Computed values

| crystal | symmetry | case | functional | remark | result | lab value |
|---|---|---|---|---|---|---|
| Hf<sub>2</sub>PtSe<sub>3</sub>Te<sub>3</sub> | Cm | +1.6% strain applied along the [100] axis | HSE06+D3 | - | longest Pt bond length in the first coordination shell 2.706 angstrom; mean transverse strain ε<sub>trans</sub> -0.313 % | - |
| Co2Al3 | P-3m1 | - | WC | - | density of states within about 0.2 eV of the Fermi energy 0.781 states/eV per atom | - |
| Ta5Fe4Cu | P4/mmm | on the lattice of Hf5Fe4Cu | DFT-HSE06 | - | density of states within about 0.2 eV of the Fermi energy 0.544 states/eV per atom; spin polarization near the Fermi level 13.61 %; maximum site-projected spin moment 2.711 μ_B | - |
| cesium cadmium zinc germanide Cs<sub>4</sub>CdZnGe<sub>2</sub> | C2/m | - | DFT-r2SCAN | - | electron effective mass 0.52 m_e | - |
| CsCuSe | Cmcm | - | DFT-PBEsol | - | lowest optical phonon frequency at Γ (imaginary shown as negative) 22.11 cm^-1 | - |
| Pt (platinum) | - | - | DFT-r2SCAN | - | cell volume per atom 15.3 Å³ per atom | volume 15.08 Å³/atom (diffraction) |
| magnesium cobalt vanadium oxide MgCo<sub>3</sub>V<sub>4</sub>O<sub>12</sub> | Im-3 | - | DFT-PBEsol | doubtful | density of states within about 0.4 eV of the Fermi energy 0.826 states/eV per atom; spin polarization near the Fermi level -25.23 % | - |
| yttrium indium selenide YInSe<sub>3</sub> | R3m | - | r2SCAN+D3(BJ) | - | E<sub>form</sub> -1.43 eV atom⁻¹ | - |
| calcium zinc silicide CaZnSi | P-6m2 | - | DFT-r2SCAN | - | bulk modulus K 60 GPa | - |
| Zr2N2O | C2/m | - | DFT-HSE06 | - | calculated direct band gap 3.163 eV | - |
| C2P2O6S2 | C2/c | at 6 GPa | DFT (LDA) | doubtful | electron effective mass 1.05 m_e | - |
| intermetallic Pd<sub>12</sub>Ag<sub>3</sub>Sn | P4/mmm | - | MACE-MPA-0 (machine-learned potential) | - | shear modulus (VRH average) 41.64 GPa; VRH Young's modulus 112.8 GPa; elastic constant C<sub>11</sub> 158.5 GPa; elastic constant C<sub>12</sub> 111.0 GPa; elastic constant C<sub>13</sub> 115.5 GPa; elastic constant C<sub>33</sub> 156.1 GPa | - |
| hafnium germanide Hf<sub>3</sub>Ge<sub>2</sub> | P4/mbm | at 10 gigapascals | DFT-HSE06 | - | cell volume per atom 17.7 Å³ per atom | - |
| Cu2ZnSnS4 | Pmn21 | - | PET-OMat-S+D3(BJ) (machine-learned potential) | - | cell volume per atom 19.5 Å³ per atom | Cu2ZnSnS4 (I-4): volume 20.02 Å³/atom (293 K, diffraction) |
| intermetallic Sc<sub>2</sub>MnNi<sub>3</sub> | Cmmm | - | WC | - | magnetization M 0.66 Bohr magnetons per atom | - |
| BiTaO<sub>4</sub> (bismuth tantalate) | I4<sub>1</sub>/amd | - | LC-ωPBE | - | E<sub>onset</sub> (α = 10 μm⁻¹) 9.969 eV; reflectance R at λ = 589 nm 8.154 %; real refractive index (589 nm) 1.799; Im(ñ) at 589 nm 0.000; real refractive index (193 nm) 1.949; Im(ñ) at 193 nm 0.000 | - |
| Ba2LaAcO4Cl2 | Amm2 | - | B3LYP | - | calculated direct band gap 4.826 eV; median photon energy hν for optical transitions 10.24 eV | - |
| C<sub>10</sub>H<sub>8</sub>Br<sub>2</sub>Cl<sub>2</sub>N<sub>2</sub>Pd | P-1 | at 2 gigapascals | rVV10 | doubtful | harmonic average of the effective mass of holes over crystal directions 3.199 m_e | - |
| intermetallic BaHgZn<sub>2</sub> | R3m | with the lattice vectors of BaMgZn<sub>2</sub> | DFT-HSE06 | - | calculated bandgap 0.00 eV | - |
| CSe<sub>2</sub> (carbon diselenide) | Cmce | at 0.5 gigapascals | HSE06+D3 | - | calculated bandgap 2.93 eV | - |
| HfVSeTe<sub>3</sub> | Pm | with the lattice vectors of HfNbSeTe<sub>3</sub> | EV93 | - | density of states within about 0.2 eV of the Fermi energy 0.426 states/eV per atom; spin polarization near the Fermi level 61.59 %; maximum site-projected spin moment 1.566 μ_B | - |
| alpha-oxygen (O) | - | at 3 gigapascals | rVV10 | - | cell volume per atom 13.5 Å³ per atom | - |
| lutetium scandium antimonide Lu<sub>3</sub>ScSb<sub>4</sub> | Pm-3m | -3% strain applied along the [111] axis | DFT-PBEsol | - | calculated bandgap 0.00 eV | - |
| Au<sub>2</sub>GaBSe<sub>4</sub> | Ama2 | - | DFT-HSE06 | doubtful: it includes the strain energy of another functional's geometry | E<sub>form</sub> -0.14 eV atom⁻¹ | - |